* AlSb in F-43m: PET-MAD-S 1.6 (machine-learned potential) volume 30 Å³ per atom [experiment: volume = 28.86 Å³/atom (diffraction)]